Within DFT-PBEsol, Sb$_{2}$Se$_{5}$ (Fdd2) is found to have a formation energy of -0.03 eV per atom. antiperovskite Li$_{3}$OBr was studied in DFT-PBEsol, where its bulk modulus equals 53 GPa. Li$_{2}$NaTaS$_{4}$ (P$\bar{4}$2m) was studied in evGW@r2SCAN, where its calculated smallest direct gap equals 6.614 eV. Within HSE12s, LaFeGe (I4$_{1}$md) (remark: not the ground state) is found to have a volume of 24.0 Å³ per atom. CaYIr2 (P4/mmm) was studied in DFT-PBEsol, where its formation energy equals -0.40 eV per atom. FePt$_{2}$Sb (I4/mmm) (lattice fixed to that of FeRh$_{2}$Sb) was studied in PBEsol+DMFT, where its largest lasting moment of a d shell in the paramagnet equals 2.354 μB and its largest instantaneous moment of a d shell equals 2.582 μB. RbMg4Sb3 (P4/mmm) (at 2 GPa) was studied in PET-MAD-S 1.6+D3(BJ) (machine-learned potential), where its volume equals 28.1 Å³ per atom. Within HISS, Al$_{2}$Se$_{3}$ (Cc) (+2% (001) biaxial strain, out-of-plane dimension fixed) is found to have a calculated band gap of 3.39 eV. Experimentally, unstrained Al2Se3 (α, monoclinic, Cc) has a band gap of 3.1 eV. Ga$_{2}$TaSbO$_{8}$ (Cmmm) was studied in DFT-r2SCAN (remark: without LO-TO splitting), where its highest zone-center phonon equals 838 cm⁻¹. Pt3TeSe5 (R3) was studied in rev-vdW-DF2 (remark: doubtful: it includes the strain energy of another functional's geometry), where its formation energy equals -0.36 eV per atom. Within DFT-PBEsol, AgAlS2 (P3m1) is found to have a volume of 17.9 Å³ per atom. In the lab, it shows a volume of 18.14 Å³/atom (diffraction). Zn$_{3}$Al (Imm2) was studied in DFT-HSE06, where its density of states within about 0.2 eV of the Fermi level equals 0.277 states/eV per atom and its mean Fermi velocity equals 12.49 10⁵ m/s. Within DFT-PBEsol, Ba4Zr3PbO12 (Im-3m) (-1.6% uniaxial strain along [111]) is found to have an energy relative to the unstrained cell of 2.437 meV/atom and a uniaxial stress, positive in tension of -3.301 GPa. Within PET-MAD-S 1.6 (machine-learned potential), MgLuCuP2 (P3m1) is found to have a lowest optical phonon at the zone centre (negative if imaginary) of 79.87 cm⁻¹, a mean lattice thermal conductivity at 300 K of 1.936 W/(m K), a lattice thermal conductivity across the c axis at 300 K of 2.328 W/(m K), a lattice thermal conductivity along the c axis at 300 K of 1.152 W/(m K) and a mean lattice thermal conductivity at 300 K with a single isotope of each element of 1.950 W/(m K). Within DFT-PBEsol, Y$_{3}$AuAg$_{2}$ (P$\bar{3}$m1) is found to have a formation energy of -0.53 eV per atom. La2Ga3Ge (Pmm2) was studied in PET-MAD-S 1.6 (machine-learned potential), where its lowest optical phonon at the zone centre (negative if imaginary) equals -90.95 cm⁻¹. Within optB88-vdW, Nb$_{2}$Mo (I4/mmm) (remark: doubtful: it includes the strain energy of another functional's geometry) is found to have a formation energy of -0.09 eV per atom. Within TM, Zr$_{4}$InAl (P$\bar{6}$m2) is found to have a volume of 21.2 Å³ per atom. Within HISS, Mg3PtGa3Ge2 (P-62m) is found to have a density of states within about 0.2 eV of the Fermi level of 0.152 states/eV per atom. Nb$_{3}$Mo$_{2}$ (I4/mmm) was studied in DFT-HSE06 (remark: without LO-TO splitting), where its highest zone-center phonon equals 251 cm⁻¹. BaMg$_{4}$GeSi$_{2}$ (P4/mmm) was studied in DFT-PBEsol, where its volume equals 22.5 Å³ per atom. Within DFT-HSE06, Mn$_{2}$FeCo$_{3}$Si$_{6}$ (C2/m) is found to have a formation energy of -0.02 eV per atom. Within BLYP, cubic perovskite LiTaO$_{3}$ is found to have a volume of 12.7 Å³ per atom. Measurements on LiTaO3 (R3c) find a volume of 10.57 Å³/atom (293 K, diffraction). Within DFT-PBEsol, In2Al3N5 (R3m) (+2% biaxial strain in the (0001) plane) (remark: doubtful) is found to have a mean electronic relative permittivity of 6.131 and a long-wavelength refractive index (mean over directions) of 2.476.